DFT results

thortveitite-type Sc2Ge2O7 (C2/m) | rigid-ion Morse (force field) | volume: 12.6 Å3/atom
tetragonal Li<sub>2</sub>HfZn<sub>3</sub> (P4/mmm, #123) | OFR2 | volume: 15.0 Å3/atom
rhombohedral La<sub>2</sub>SnSe (R-3m, #166) | r2SCAN meta-GGA | volume: 32.5 Å3/atom
hexagonal Al<sub>4</sub>SiC<sub>4</sub> | DFT (PBEsol) | volume: 11.2 Å3/atom; vs measured: volume 11.20 Å³/atom (298 K, diffraction)